Calculated properties

HSE06 run on chalcopyrite CdGeAs2 (space group I-42d), Mg substituting for Ge, 25% Mg finished: calculated largest energy gap near the Fermi level = 0.380 eV, calculated electronic gap between occupied and empty levels = 0.000 eV; vs expt.: undoped CdGeAs2 (I-42d): band gap = 0.57 eV
AM05 run on O4Pb3 (space group Pbam, #55) finished: calculated largest energy gap near the Fermi level = 1.066 eV, calculated electronic gap between occupied and empty levels = 1.066 eV; vs expt.: O4Pb3 (P42/mbc): band gap = 2.1 eV (n-type)
AK13 run on HgMg2SSeTe (space group Cm, #8) finished: conduction-band effective mass = 0.28 m_e
HSE06+SOC run on zinc-blende InSb (space group F-43m), Gd substituting for In, 25% Gd finished: calculated largest energy gap near the Fermi level = 0.958 eV, calculated electronic gap between occupied and empty levels = 0.958 eV, net magnetic moment of the simulation cell (spin only) = 6.954 Bohr magnetons, maximum spin magnetic moment on a single atom = 6.879 Bohr magnetons, max. abs. orbital moment on a single atom = 0.001 Bohr magnetons; vs expt.: undoped InSb (zinc blende, F-43m): band gap = 0.23 eV (literature experimental data extrapolated to 0 K)
HSE06 run on InN3Sc2 (space group Pmmm, #47), Cd_In, 1 in 4 finished: calculated largest energy gap near the Fermi level = 1.429 eV, calculated electronic gap between occupied and empty levels = 0.000 eV
r²SCAN+rVV10 run on GeO5Y2 (space group C2/c, #15), Si_O (site 5 of 5), 1 in 20 finished: energy of substitution = 7.8 eV
EAM (force field) run on Co4CuTi5 (space group P4/mmm, #123) (remark: without LO-TO splitting) finished: ω_max(Γ) = 268 1/cm
HSE06 run on Ir21Al2Cd (space group Immm) finished: calculated band gap = 0.0 eV
WC run on D019 Co3Mo (space group P6_3/mmc, #194) finished: density of states within about 0.4 eV of the Fermi energy = 0.903 states/eV per atom, spin polarization near the Fermi level = -0.91 %, maximum spin magnetic moment on a single atom = 0.323 Bohr magnetons
r2SCAN run on AlAsGa6Sb6 (space group Imm2, #44), neutral Al_Sb (site 3 of 3), 28-atom cell, from the pure elements (remark: doubtful) finished: energy of formation = 2.0 eV
PBEsol run on CsYSnCl6 (space group P312), (11-20) surface, 10.8 Å film finished: surface energy = 0.2 J/m²
HSE06 run on Cu4InLa (space group F-43m, #216), K_La, 1 in 4 finished: calculated largest energy gap near the Fermi level = 0.222 eV, calculated electronic gap between occupied and empty levels = 0.000 eV